Computed values

| formula | space group | case | method | V/N [Å^3/atom] | expt. |
|---|---|---|---|---|---|
| AlIn₃P₃As | P3m1, trigonal | - | PBEsol | 25 | - |
| NbInC₂ | P6₃mc, hexagonal | (0001) biaxial strain, ε = -4.5% | PBEsol | 14 | - |
| TaSiC2 | P3m1 | - | PET-MAD-S 1.6 (machine-learned potential) | 12 | - |
| AsSb₃ | Cm, monoclinic | (100) biaxial strain, ε = +0.5% | LDA | 28 | - |
| ordered Hf₀.₅Zr₀.₅O₂ | Cmmm, orthorhombic | - | PBE | 13 | - |
| Sn₂AuCu₂Ag | I4mm, tetragonal | under an applied pressure of 3 GPa | PET-OMat-S (machine-learned potential) | 18 | - |
| matlockite-type SrFBr | P4/nmm | -1% uniaxial strain along [110] | CHGNet 0.3.0+D3(BJ) (machine-learned potential) | 22 | - |
| CoCuMn₂Ge₂ | P6̄m2, hexagonal | ε_[11̄00] = +0.8%, uniaxial | MACE-MPA-0 (machine-learned potential) | 13 | - |
| Sn₂Al₂Ba₃ | Immm, orthorhombic | - | PBEsol | 35 | volume = 35.41 Å³/atom (diffraction) |
| Ga₂Sc₅N₇ | R3̄m, rhombohedral | (0001) biaxial strain, ε = +0.5% | PET-OMat-S+D3(BJ) (machine-learned potential) | 11 | - |
| Cu₄Ni | C2/m, monoclinic | (001) biaxial strain, ε = +3% | EAM (force field) | 12 | - |
| ordered Hf₀.₈Zr₀.₂N | I4/mmm, tetragonal | - | PBEsol | 11 | - |
| LiZnN | F-43m | - | MACE-MPA-0 (machine-learned potential) | 10 | volume = 9.67 Å³/atom (diffraction) |
| NaInO | P4̄2m, tetragonal | - | r2SCAN | 21 | - |
| AgCsO | I4/mmm, tetragonal | (001) biaxial strain, ε = -1% | PBE | 28 | unstrained AgCsO (I4/mmm): volume = 26.96 Å³/atom (diffraction) |
| In4PAs2Sb | Pm | - | PBE | 30 | - |
| ZrN | P-6m2 | - | PBE | 12 | ZrN (Fm-3m): volume = 11.99 Å³/atom (diffraction) |
| Sn₃Cu₂Ni₆Pd | P3̄m1, trigonal | (0001) biaxial strain, ε = -1.5% | PBEsol | 13 | - |
| TiNb2MoN4 | P-3m1 | -1.5% biaxial strain in the (0001) plane | PBEsol | 10 | - |
| Ni₇Fe₃Mn₂ | Fmmm, orthorhombic | - | PBEsol | 11 | - |
| InBP₂ | P3̄m1, trigonal | - | PBE+D3(BJ) | 18 | - |
| cubic barium zirconate | Pm3̄m, cubic | ε_[001] = -2.4%, uniaxial | rigid-ion Morse (force field) | 15 | unstrained BaZrO3 (Pm-3m): volume = 14.73 Å³/atom (diffraction) |
| Hg4S2SeTe | P1 | Cm order with 46% unlike pairs | PET-OMat-S (machine-learned potential) | 30 | - |
| Al₃PAs₂ | Imm2, orthorhombic | ε_[100] = +2%, uniaxial | revPBE | 23 | - |